First-principles data

Crystal, Space group, System, Theory, Remark, Result, measured
CaMgS2, Cmcm, -, HSE06, -, theoretical band gap Eg 4.01 eV, -
BiMgPSi, I212121, -, LDA+SOC, doubtful: it includes the strain energy of another functional's geometry, E_form -0.05 eV atom⁻¹, -
As5Ga2Sb3, R3m, -, r²SCAN, doubtful: it relaxed to a cell whose proportions differ from the given one's by over 8%, volume per atom 31.4 Å3/atom, -
C6Mn2P6Ru, P-31m, -, PBEsol, not the ground state; without LO-TO splitting, top zone-centre optical mode 1240 cm-1, -
GaSiCN, P3m1, -, r²SCAN, -, E_form -0.56 eV atom⁻¹, -
As2BrCa4H, R-3m, lattice parameters set to Sr4As2HBr values, PBEsol, without LO-TO splitting, top zone-centre optical mode 535 cm-1, -
Mo2Nb2W, I4/mmm, -, r²SCAN, -, "D(E) averaged from about 0.2 eV below to about 0.2 eV above EF 0.518 states/eV per atom; Drude ħω_p (rms average over x, y and z) 7.398 eV; in-plane Drude plasma frequency 7.719 eV; intraband plasma frequency ωp (E ∥ c) 6.711 eV; direction-averaged ρλ 7.587 10⁻¹⁶ Ω m²; basal-plane ρλ 6.995 10⁻¹⁶ Ω m²", -
Zr4Rh4BiSb3, P-43m, -, vdW-DF3-opt1, -, volume per atom 20.9 Å3/atom, -
AgHfPd2, I4/mmm, -, r²SCAN, -, D(E) averaged from about 0.2 eV below to about 0.2 eV above EF 0.358 states/eV per atom; avg. Fermi velocity vF 5.740 10⁵ m/s, -
CdGeO4SnZn, Pm, [010]–[001] shear strain: +4.5%, r2SCAN+D3(BJ), doubtful, static εr 18.6, -
C4MoNbTa2, P4/mmm, -, SevenNet-l3i5 (machine-learned potential), without LO-TO splitting, top zone-centre optical mode 629 cm-1, -
β-tellurium trioxide, -, "ε_[0001] = +2%, uniaxial", M06-SX, -, theoretical band gap Eg 3.24 eV, unstrained TeO3 (R-3c): band gap = 3.1 eV (reanalysis of a published diffuse reflectance spectrum)
Al2CuMo, P4/mmm, -, HSE06, -, single-crystal elastic constant C13 105.4 GPa; single-crystal elastic constant C33 268.0 GPa; single-crystal elastic constant C44 105.7 GPa; maximum spin magnetic moment on a single atom 0.644 μB; Poisson's ratio (Voigt–Reuss–Hill average) 0.241; longitudinal sound velocity vl (polycrystalline) 6.750 km s⁻¹, -
IrNaS2, R-3m, -, PET-OMAD-S (machine-learned potential), -, volume per atom 17.5 Å3/atom, -
AsF8MgO2V, Cm, lattice parameters set to MgNbVO2F8 values, HSE06+D3(BJ), -, theoretical band gap Eg 3.92 eV, -
L12 Pd3Ti, Pm-3m, "ε_[111] = -3%, uniaxial", LAK, -, energy difference ΔE with respect to the unstrained lattice 12.08 meV atom⁻¹; uniaxial stress σ (positive in tension) -8.200 GPa, -
GaOSr3, Pm-3m, -, optB88-vdW, -, E_form -1.42 eV atom⁻¹, -
HgPb4Se4Te, I4/m, -, PBEsol, -, volume per atom 28.2 Å3/atom, -
As4BGaIn2, Pmm2, -, PBEsol, -, E_form -0.02 eV atom⁻¹, -
FrInS2, C2/c, -, r2SCAN+rVV10, -, volume per atom 34.5 Å3/atom, -
Sr4PtAu, P4/mmm, -, PBEsol, -, E_form -0.54 eV atom⁻¹, -
PdCo8, I4/mmm, -, r2SCAN+rVV10, -, net spin moment 1.69 μ_B/atom, -
Zr2Pd2Ag2InAl, P-4m2, -, r2SCAN+SOC, -, volume per atom 17.8 Å3/atom, -
InAl4N3As2, R3m, -, MACE-MPA-0 (machine-learned potential), -, single-crystal elastic constant C44 34.97 GPa; Poisson's ratio (Voigt–Reuss–Hill average) 0.350; estimated Vickers hardness (empirical correlation) 5.402 GPa; longitudinal sound velocity vl (polycrystalline) 5.983 km s⁻¹; isotropic aggregate VS 2.874 km s⁻¹; θD from the mean sound velocity 382.6 K, -